DFT results

Compound & Symmetry & System & Functional & Volume [Å3/atom] & experiment \\
\hline
NaCl-type GdN & - & - & PBE & 15.5 & volume = 15.62 Å³/atom (diffraction) \\
Ba3Dy4O9 & P3 & - & r2SCAN & 17.1 & Ba3Dy4O9 (R3): volume = 17.13 Å³/atom (diffraction) \\
MnCrO4 & C2/m & - & r²SCAN+rVV10 & 10.3 & MnCrO4 (Cmcm): volume = 12.84 Å³/atom (298 K, diffraction) \\
Ca2AgBi & P2_1/m & - & r²SCAN+rVV10 & 28.7 & - \\
NiBi3 & Pnma & - & r²SCAN+rVV10 & 26.1 & - \\
LiMgPtAs & F-43m & NM calculation & r2SCAN & 15.5 & - \\
Ce2ScB6C3 & P6/mmm & - & r2SCAN & 11.0 & - \\
CaBi3 & Pm-3m & - & r2SCAN & 30.7 & - \\
α-MnAs & - & - & r2SCAN & 17.4 & MnAs (Pnma): volume = 16.73 Å³/atom (diffraction) \\
LiBaCl3 & R-3c & - & r²SCAN+rVV10 & 23.1 & - \\
SrThN2 & R-3m & - & r²SCAN+rVV10 & 18.1 & - \\
BaSi2S5 & I-42d & - & r2SCAN & 25.3 & - \\
MnTiO4 & Pmmm & - & r²SCAN+U & 9.9 & - \\
Hf2(CN2)N2 & C2/m & - & r²SCAN+rVV10 & 14.6 & - \\
Na(NH3)NH2 & Cc & - & r2SCAN & 8.8 & - \\
La2Mn2O3S2 & I4/mmm & - & r2SCAN & 16.9 & - \\
BaRhF7 & P-1 & - & r2SCAN & 16.5 & - \\
Li2CoFe3O6 & P1 & - & r²SCAN+U & 9.3 & - \\
AcCl3 & P63/m & - & r²SCAN+rVV10 & 28.6 & volume = 28.74 Å³/atom (diffraction) \\
CuCrO(PO4) & C2/c & - & r²SCAN+U & 10.5 & - \\
LiAgCu2O4 & C2/m & - & r²SCAN+rVV10 & 10.3 & - \\
La4Mg2PdAl3 & Immm & - & r2SCAN & 27.7 & - \\
SrPdAl2 & Cmcm & - & r2SCAN & 22.5 & - \\
CsCaCl3 & Cmcm & - & r²SCAN+rVV10 & 30.3 & - \\
V4HO5 & C2 & - & HSE06 & 10.0 & - \\
Sr2TaWO6 & I4/m & - & r2SCAN & 13.0 & - \\
AcSbTe & Pnma & - & r²SCAN+rVV10 & 34.1 & - \\
Ca2Al2(B2O5)(BO3)2 & P-1 & - & r2SCAN & 9.7 & - \\
Pb2TaMoO6 & C2/m & - & r²SCAN+U & 13.4 & - \\
CuMoO4-III & - & - & r2SCAN & 11.1 & volume = 11.13 Å³/atom (diffraction) \\
Rb2LiLaBi2 & P-4m2 & - & r2SCAN & 41.0 & - \\
FeGe2SbO8 & Pm & - & r²SCAN+U & 10.3 & - \\